Task: estimate the RPBE result for a (111) surface slab of iridium (Ir) (ca. 11 Å thick, outermost iridium exchanged for rhodium).
Answer: work function Φ 4.9 eV

Q: What does GGA-PBEsol give for Cd₆Mg₅HgS₆Te₆ (space group P31m)?
A: The effective mass of electrons is 0.14 mₑ.

Task: estimate the GGA-PBEsol result for NbPt₂(010) surface (space group Immm) (4.0 Å thick layer).
Answer: work function Φ 5.3 eV

Task: estimate the r2SCAN meta-GGA result for Ru₂GeSi (space group P2₁) (remark: doubtful: the gap is so narrow that the bands may be inverted).
Answer: hole conductivity effective mass (directional harmonic mean) 1.282 mₑ

Task: estimate the GGA-PBE result for a neutral Ca-on-Ba antisite in Ba3CaH8 (space group Pm-3m) (48-atom cell).
Answer: average outward displacement of the defect's nearest neighbors -0.198 angstrom and maximum host-atom displacement Δr_max 0.201 angstrom

Q: What does MACE-MPA-0 (machine-learned potential) give for vanadium substituting for Ti in HfZrTiN₃ (space group P3m1) (1/4 substitution)?
A: The substitution energy E_sub is 1.5 eV.

Task: estimate the GGA-PBE result for LiI₃O₈ (space group P4̄) (remark: doubtful).
Answer: effective mass of electrons 1.33 mₑ

Q: What does r2SCAN meta-GGA give for Ta substituting for Ti in TiSe2O6 (space group P21/c) (1 in 4) (remark: doubtful: it includes the strain energy of another functional's geometry)?
A: The substitution energy E_sub is 1.0 eV.

Task: estimate the GGA-PBEsol result for neutral Be on the Zn site in BeZnSe₂ (space group R3m) (28-atom host supercell, chemical potentials taken from the elemental phases).
Answer: E_form -0.4 eV

Q: What does rSCAN give for In3Al5GaN9 (space group P31m) (middle pair) (remark: doubtful: it includes the strain energy of another functional's geometry)?
A: The E_int of the pair (< 0 for attraction) is 0.011 eV.

Q: What does GGA-PBE give for InGa₂AsSb₂(112̄0) surface (space group P3m1) (4.4 Å thick layer)?
A: The conduction band minimum below the vacuum level is 3.8 eV.

Q: What does r2SCAN meta-GGA give for Hf₅TiMo₂N₄ (space group C2)?
A: The average bond length from Ti to its 3 closest atoms is 2.116 angstrom and the average bond length from Hf to its 3 closest atoms is 2.184 angstrom.

Q: What does r2SCAN meta-GGA give for Ruddlesden–Popper LiLaTiO₄(100) surface (9.4 Å thick layer)?
A: The computed direct gap Eg,dir is 2.805 eV.

Task: estimate the GGA-PBE result for Bi substituting for Se (site 1 of 3) in Pb₂Sn₄S₃Se₃ (space group Pm) (1/6 substitution) (remark: doubtful: it includes the strain energy of another functional's geometry).
Answer: substitution energy E_sub 1.8 eV

Q: What does PET-MAD-S 1.6 (machine-learned potential) give for Ga₆As₅N (space group P31m)?
A: The formation energy is -0.4 eV per atom.

Task: estimate the optB88-vdW result for orthorhombic platinum silicide (space group Pnma) (remark: doubtful: it includes the strain energy of another functional's geometry).
Answer: formation energy -0.5 eV per atom
Experiment gives it a formation enthalpy of -120 kJ/mol (298.15 K).

Q: What does r2SCAN meta-GGA give for 2H-aluminum phosphide(101̄0) surface (10.0 Å thick layer)?
A: The ionisation energy is 6.0 eV.

Q: What does GGA-PBEsol give for InPb(010) surface (space group C2/m) (13.7 Å thick layer)?
A: The work function Φ is 3.8 eV.

Q: What does PET-MAD-S 1.6 (machine-learned potential) give for β-mercury sulfide(110) surface (space group F4̄3m) (10.4 Å thick layer)?
A: The surface energy σ is 0.2 J/m².

Task: estimate the revPBE result for η-AuSn₄(001) surface (space group Ccce) (13.3 Å thick layer).
Answer: work function Φ 4.1 eV

Q: What does PBE+D3 give for Mg substituting for Li in LiAlPI (space group R3m) (1 in 7) (remark: doubtful: it includes the strain energy of another functional's geometry)?
A: The substitution energy E_sub is -0.6 eV.

Task: estimate the GGA-PBEsol result for a (101̄0) surface slab of ScAgGe (around 8 Å in thickness, indices relative to the ordered structure's axes, outermost Ag exchanged for Cd).
Answer: computed band-gap energy 0.0 eV

Q: What does GGA-PBE give for TaNbC₂(112̄0) surface (space group P6̄m2) (6.1 Å thick layer)?
A: The surface energy σ is 2.4 J/m².

Task: estimate the GGA-PBE result for Ti₃GaAl₂(001) surface (space group P2/m) (13.9 Å thick layer).
Answer: surface energy σ 1.7 J/m²